LaYO<sub>3</sub> (P-6m2)
functional: r²SCAN
atomic volume: 20.6 Å3/atom

TaV<sub>3</sub>Co<sub>4</sub>Ge<sub>4</sub> (Cc)
functional: r²SCAN
atomic volume: 12.9 Å3/atom

HfZr2Se6 (P-31m), P-31m order with 33% unlike pairs
functional: PET-OMat-S+D3(BJ) (machine-learned potential)
atomic volume: 24.3 Å3/atom

Ta4N5 (I4/m), -3% uniaxial strain along [100]
functional: r²SCAN
atomic volume: 11.0 Å3/atom

SiS<sub>2</sub> (Pa-3)
functional: r2SCAN+D3(BJ)
atomic volume: 15.4 Å3/atom
measured: SiS2 (I-42d): volume = 21.34 Å³/atom (diffraction)

BaRhRuSn<sub>2</sub> (P4/nmm)
functional: MS-B86bl
atomic volume: 23.2 Å3/atom

Hg5ZnSTe5 (P3m1)
functional: PBEsol+U
atomic volume: 31.8 Å3/atom

NpCu<sub>4</sub>Al<sub>8</sub> (I4/mmm), under biaxial strain of +3% in the (001) plane
functional: PET-OMat-S (machine-learned potential)
atomic volume: 15.9 Å3/atom

Zr<sub>2</sub>CoAs<sub>2</sub> (P6<sub>3</sub>/mmc)
functional: r²SCAN
atomic volume: 17.4 Å3/atom

Li<sub>2</sub>PtH<sub>6</sub> (Fm-3m), ε_[110] = -2%, uniaxial
functional: PBEsol
atomic volume: 7.9 Å3/atom

InAlPAs (Pmn2<sub>1</sub>)
functional: PBEsol
atomic volume: 24.1 Å3/atom

TiPdGe (Pnma)
functional: LDA
atomic volume: 14.8 Å3/atom
measured: TiPdGe (P-62m): volume = 15.52 Å³/atom (293 K, diffraction)